Within HSE06, Ca3SiSe (space group Imma, orthorhombic) is found to have a calculated energy gap of 0.9 eV.
AsSI (space group Pnma, orthorhombic) (+1% biaxial strain in the (001) plane) was studied in PBE0@PBE, where its calculated energy gap equals 2.7 eV.
Nb3W3C2N4 (space group Cm, monoclinic) (+1.5% biaxial strain in the (001) plane) was studied in optB88-vdW, where its calculated energy gap equals 0.0 eV.
Within HSE06@PBE, ZnSiN2 (space group R3m, rhombohedral) is found to have a calculated energy gap of 2.0 eV.
AlB2-type TiB2 (space group P6/mmm) (-1% biaxial strain in the (11-20) plane) was studied in r²SCAN, where its calculated energy gap equals 0.0 eV. Experimentally, unstrained TiB2 (P6/mmm) has a band gap of 0 eV (a metal, no gap).
Within HSE06@PBE, Ga4Al2P3As3 (space group P-4m2) is found to have a calculated energy gap of 1.9 eV.
Within PBEsol, w-BN (space group P63mc, hexagonal) (+2.4% uniaxial strain along [1-100]) is found to have a calculated energy gap of 5.0 eV. Experimentally, unstrained BN (phase not stated) has a band gap of 6.4 eV (300 K, indirect).
Within HSE06, wurtzite GaAs (space group P63mc) is found to have a calculated energy gap of 1.3 eV. Experimentally, GaAs (F-43m) has a band gap of 1.42 eV (300 K, bulk).
CrO3 (chromium oxide) (space group Ama2, orthorhombic) was studied in r2SCANh, where its calculated energy gap equals 2.9 eV. Experimentally, it has an optical gap of 2.0 eV (crystalline).
HfSn3O8 (hafnium tin oxide) (space group Pmmm, orthorhombic) (+0.75% shear strain between [100] and [001]) was studied in HSE06@PBE, where its calculated energy gap equals 3.0 eV.
Within PBE+D3, inverse perovskite Ba3PbO (space group Pm-3m) (remark: doubtful) is found to have a calculated energy gap of 0.0 eV.
W7Nb (space group P-4m2) was studied in r2SCAN+SOC, where its calculated energy gap equals 0.0 eV.
Within LDA, Ru2GeSi (space group Pmn21) (+1% biaxial strain in the (001) plane, other dimensions held) is found to have a calculated energy gap of 0.0 eV. In experiments on unstrained RuSi0.5Ge0.5 (alloy, P213), the band gap is 0.2 eV (electrical transport).
Al3BSb4 (space group P-43m, cubic) (-3% uniaxial strain along [001]) was studied in r2SCAN+rVV10 (remark: doubtful: so small a gap may close between the k-points), where its calculated energy gap equals 0.0 eV.
WSeS (space group P-3m1, trigonal) was studied in r2SCAN+D3(BJ), where its calculated energy gap equals 0.8 eV. Measurements on WSeS (P3m1) find an optical gap of 1.9 eV (film, 1 layer, 0 K, photoluminescence).
PdNi3Ge2Si2 (space group Pm, monoclinic) (+1.5% biaxial strain in the (010) plane, other dimensions held) was studied in LDA, where its calculated energy gap equals 0.0 eV.